Compound & Symmetry & Case & Functional & Result & observed \\
\hline
CuAu-ordered CuInS2 & P-4m2 & +0.8% biaxial strain in the (001) plane & r2SCAN+D3(BJ) & calculated direct band gap 0.334 eV & unstrained CuInS2 (chalcopyrite, I-42d): band gap 1.53 eV (single crystal, 300 K, spectroscopic ellipsometry) \\
BaSi$_7$P$_{10}$ & P1, #1 & (001) biaxial strain, ε = -0.8% & PBEsol & calculated direct band gap 0.647 eV & - \\
SbVO$_4$ & I4$_1$/a, #88 & - & HSE06 & calculated direct band gap 2.222 eV; median of the energy distribution of optical transitions 5.314 eV & - \\
Ag$_2$Se$_3$ & Fdd2, #43 & - & HSE06 & calculated direct band gap 1.023 eV & - \\
hexagonal In$_2$ZnS$_4$ & P$\bar{3}$m1, #164 & - & B1WC & calculated direct band gap 1.300 eV & In2ZnS4 (hexagonal, P63mc): band gap 2.4 eV (powder, UV-vis diffuse reflectance) \\
Mg7S2Se2Te3 & R3m & - & r2SCAN & calculated direct band gap 2.081 eV & - \\
FeCaSrN$_2$ & C2/m, #12 & [100] axis strained uniaxially by -1.5% & HSE06 & calculated direct band gap 2.215 eV; highest spin magnetic moment among all atomic sites 3.220 μ_B; strain energy per atom 0.524 meV per atom; σ$_{uniaxial}$ (tensile > 0) -0.569 GPa & - \\
Na$_2$SeO$_4$ & Cmcm, #63 & [010] axis strained uniaxially by +1.5% & HSE06@PBE & calculated direct band gap 5.610 eV & - \\